C₈H₆O₂ in #14 by r2SCAN+rVV10 → electron effective mass in a direction tilted 6 degrees from the c axis 3.6 mₑ, electron m* (∥ b) 4.7 mₑ, electron mass in a direction 6° away from the perpendicular to the b–c plane 6.6 mₑ
C₁₂H₁₈N₄ in #14 by r2SCAN+rVV10 → C11 23.2 GPa, C12 10.8 GPa, C13 4.8 GPa, C22 19.3 GPa, C23 11.7 GPa, C33 14.5 GPa
Rb₂TcClF₅ in #107 by r2SCAN meta-GGA → principal component of the electric field gradient at the rubidium site -2.75 ×10²¹ V/m², EFG asymmetry (Rb) 0.50, magnitude of the Rb quadrupole coupling constant 8.88 MHz, highest-frequency Rb NQR line 4.63 MHz, principal component of the electric field gradient at the technetium site 2.34 ×10²¹ V/m², EFG asymmetry (Tc) 0.00
Ba₅Mo₂O₁₀ in #9 by r2SCAN meta-GGA → Weiss constant θ -214 K
NbVO₅ in #129 by r2SCAN meta-GGA → compression modulus 94 GPa
Zr₅IrZn₄ in #123 by r2SCAN meta-GGA → mean Bader charge on zirconium atoms 1.25 e, mean Bader charge on iridium atoms -1.95 e, mean Bader charge on zinc atoms -1.07 e
CuAuF₅ in #15 by r2SCAN+rVV10 → atomic volume 13.0 Å³ per atom [measured: CuAuF5 (P-1): volume 13.74 Å³/atom (diffraction)]
Nd₃Ni₆Ga₂ in #229 by r2SCAN meta-GGA → ε″ (interband, 3 eV) 12, ε″ (interband, 5 eV) 6.1
V₇Co in #139 by r2SCAN meta-GGA → ρλ along the worst axis 15.2 ×10⁻¹⁶ Ω m², spin polarization of the current -19 %
TiMnPd₁₄ in #123 by r2SCAN meta-GGA → density of states at the Fermi level 0.88 per eV per atom
GeAsTe₃ in #11 by r2SCAN+rVV10 → first-neighbor distance r(As–Te) 2.69 angstrom, first-neighbor distance r(Ge–Te) 2.79 angstrom
Pt3Te2 in C2/c by r2SCAN meta-GGA (remark: metallic, and in good metals electrons carry most of the heat) → Pugh ratio (K/G) 3.01, longitudinal wave velocity 3.80 km/s, shear wave velocity 1.82 km/s, Debye velocity 2.05 km/s, θ_D 225 K, κ_min 0.56 W/(m K)
CsK₂(O₂)₃ in #191 by r2SCAN meta-GGA → m_h* (ab plane) 6.6 mₑ, m*_h,∥c 6.7 mₑ
Sc2Mo2C3 in C2/m by r2SCAN meta-GGA → absorptive part ε_2 of the interband dielectric function averaged from 800 to 2500 nm 29
Yb₂ZnSe₄ in #227 by r2SCAN+rVV10 → DOS at E_F with SOC 0.55 per eV per atom
Mg₃Pd₃AgZn₂ in #189 by r2SCAN meta-GGA → abs. cross section per particle volume (small sphere in water, 400–700 nm) 22 μm²/μm³, abs. cross section per particle volume (small sphere in water, 700–1350 nm) 4.4 μm²/μm³
Hf3Co2Si3 in Cmcm by r2SCAN meta-GGA → compression modulus 178 GPa
trigonal Ti₂C in #166 by r2SCAN meta-GGA → real relative permittivity (n² − k²) at 633 nm 0.20, Im(ε) at 633 nm 14
Ba₄AlSi₃ in #25 by r2SCAN meta-GGA → m(Al) 0.07 μB
Cs₃Pu₂ZrTe₆ in #12 by r2SCAN+rVV10 shifted to the HSE06 gap → long-wavelength index of refraction 3.28, optical dielectric constant 10.7, refractive index at a wavelength of 589 nm 2.71, long-wavelength birefringence 1.571, birefringence (λ = 589 nm) 0.298, energy at which direct absorption first reaches 1 per micrometre 0.60 eV
Mn₃CoRu₂As₃ in #38 by r2SCAN meta-GGA → magnitude of the Ru quadrupole coupling constant 10.1 MHz, highest-frequency Ru NQR line 3.03 MHz
Zr₂Rh₅As in #55 by r2SCAN meta-GGA → abs. cross section per particle volume (small sphere in water, 400–700 nm) 8.6 μm²/μm³, abs. cross section per particle volume (small sphere in water, 700–1350 nm) 2.9 μm²/μm³
Sc₅InGe₂ in #140 by r2SCAN meta-GGA → atomic volume 21.5 Å³ per atom
Fr₂NiPo₂ in #71 by r2SCAN+rVV10 → principal component of the electric field gradient at the polonium site -54.1 ×10²¹ V/m², EFG asymmetry (Po) 0.09
K₂NbO₃F in #107 by r2SCAN shifted to the HSE06 gap → long-wavelength index of refraction 1.85, optical dielectric constant 3.42, refractive index at a wavelength of 589 nm 1.90, long-wavelength birefringence 0.092, birefringence (λ = 589 nm) 0.119, V-number 24
K₂BaNpO₅ in #71 by r2SCAN meta-GGA → formation energy relative to the convex hull 11 meV/atom, E_coh per atom 5.24 eV atom⁻¹, calculated density 5.40 g/cm³, formation energy with SOC -2.790 eV atom⁻¹
Y₆Ru₅Cu in #71 by r2SCAN meta-GGA → mean Bader charge on yttrium atoms 1.51 e, mean Bader charge on ruthenium atoms -1.60 e, mean Bader charge on copper atoms -1.03 e
Cs₂GeS₄ in #12 by r2SCAN+rVV10 → atomic volume 31.7 Å³ per atom [measured: volume 32.09 Å³/atom (293 K, diffraction)]
KCdP3O9 in P-6c2 by r2SCAN meta-GGA → average Bader volume per K atom 20.5 Å³, average Bader volume per Cd atom 14.2 Å³, average Bader volume per P atom 2.9 Å³, average Bader volume per O atom 17.1 Å³
CrN in I4/m by r2SCAN meta-GGA → mean Bader charge on chromium atoms 1.45 e, mean Bader charge on nitrogen atoms -1.45 e
La₃Pt₂Si₄ in #12 by r2SCAN meta-GGA → density of states at the Fermi level 0.45 per eV per atom
Sr2Hf3S8 in C2/m by r2SCAN+rVV10 → compression modulus 58 GPa